- CsRbK2MgAs2 [R3m]: TPSS calculated lowest direct band-gap energy E_dir 0.726 eV
- monoclinic CaMgK2I6 (calcium magnesium potassium iodide) [Pm, monoclinic]: HISS calculated lowest direct band-gap energy E_dir 4.299 eV
- rhombohedral Rb3LuCl6 (rubidium lutetium chloride) [R-3, rhombohedral]: optPBE-vdW calculated lowest direct band-gap energy E_dir 4.995 eV
- chalcopyrite magnesium germanium diphosphide, +2% biaxial strain in the (100) plane, other dimensions held: r2SCAN+D3(BJ)-ATM calculated lowest direct band-gap energy E_dir 1.822 eV; vs experimental value: unstrained MgGeP2 (sphalerite, F-43m): band gap 2.0 eV
- trigonal ordered GaP0.5As0.5 [P3m1, trigonal]: PBEsol calculated lowest direct band-gap energy E_dir 0.760 eV; vs experimental value: GaP0.5As0.5 (alloy, F-43m): smallest direct gap 2.04 eV (polycrystal, 1e+17 carriers per cm³, 300 K, electroreflectance)
- monoclinic GaTe [C2/m]: r2SCAN+D3(BJ) calculated lowest direct band-gap energy E_dir 1.358 eV; vs experimental value: band gap 1.66 eV (monoclinic layered, photoluminescence)
- triclinic AuInTe2 (gold indium telluride) [P1, triclinic], +1.6% biaxial strain in the (001) plane: HSE06 calculated lowest direct band-gap energy E_dir 1.574 eV, elastic strain energy 2.679 meV atom⁻¹, average in-plane normal stress (+ tensile, − compressive) 0.778 GPa
- rhombohedral Al3 Ga2 P2 Sb3 [R3m, rhombohedral], at 1.5 GPa: DD-RSH-CAM calculated lowest direct band-gap energy E_dir 0.962 eV
- monoclinic Y2SnSe4 (yttrium tin selenide) [C2/m, monoclinic]: HSE06 calculated lowest direct band-gap energy E_dir 1.898 eV
- RbInO2 [R-3m], +1.5% uniaxial strain along [0001]: Hartree-Fock calculated lowest direct band-gap energy E_dir 11.87 eV
- Na2GeTeO6 [R-3]: r2SCAN calculated lowest direct band-gap energy E_dir 1.652 eV
- tetragonal Cd1 Li2 Se4 Si1 [I-4, tetragonal], -2.4% uniaxial strain along [100]: mBJ calculated lowest direct band-gap energy E_dir 3.533 eV